{"compound": "AgRbGe2", "space_group": "P4/mmm, #123", "method": "SevenNet-0 (machine-learned potential)", "remark": "doubtful: it relaxed to a cell whose proportions differ from the given one's by over 8%", "volume per atom [Å³/atom]": 41}
{"compound": "hexagonal BN", "system": "at p = 4 GPa", "expt.": "BN (P63/mmc) at ambient pressure: volume 9.04 Å³/atom (diffraction)", "method": "GFN1-xTB (tight binding)", "volume per atom [Å³/atom]": 8}
{"compound": "SnSi4C5", "space_group": "Imm2, #44", "method": "PET-MAD-S 1.6 (machine-learned potential)", "bulk modulus [GPa]": 194}
{"compound": "I2Br", "space_group": "C2", "system": "+1% uniaxial strain along [010]", "method": "HSE06+D3", "remark": "doubtful: it relaxed to a cell whose proportions differ from the given one's by over 8%", "volume per atom [Å³/atom]": 46}
{"compound": "SiO2", "space_group": "C2, #5", "system": "-1.5% [100] uniaxial strain", "expt.": "unstrained SiO2 (P3221): volume 13.03 Å³/atom (diffraction)", "method": "PBEsol", "volume per atom [Å³/atom]": 17}
{"compound": "D022 Al3Nb", "method": "HSE06", "DOS near EF (about ±0.2 eV) [states/eV per atom]": 0.118}
{"compound": "NaBe4P3", "space_group": "R-3m", "method": "PBEsol", "hole effective mass mh* harmonically averaged over directions [m_0]": 0.430, "G_VRH [GPa]": 51.25, "Hill Young's modulus EH [GPa]": 123.8, "second-order elastic constant C11 [GPa]": 183.6, "second-order elastic constant C12 [GPa]": 43.15}
{"compound": "SrBiSe3", "space_group": "C2/m", "method": "PBEsol", "formation energy per atom [eV/atom]": -0.9}
{"compound": "AgNb2B6", "space_group": "P6/mmm", "method": "PBEsol", "formation energy per atom [eV/atom]": -0.3}
{"compound": "Pb2CsFrF6", "space_group": "Fm-3m, #225", "method": "MS-PBEl", "volume per atom [Å³/atom]": 24}
{"compound": "AlIn2ScN4", "space_group": "Cmmm, #65", "method": "PBEsol", "formation energy per atom [eV/atom]": -0.7}
{"compound": "RhW2C", "space_group": "P63/mmc, #194", "method": "PBEsol", "lowest zone-centre optic mode frequency (negative when imaginary) [cm⁻¹]": 49.97, "basal-plane resistivity due to electron-phonon scattering at 300 K [μΩ·cm]": 21.79, "phonon-limited electrical resistivity ρc at 300 K [μΩ·cm]": 22.69, "electron-phonon mass enhancement parameter λ": 0.631, "electron MFP at 300 K [nm]": 3.890}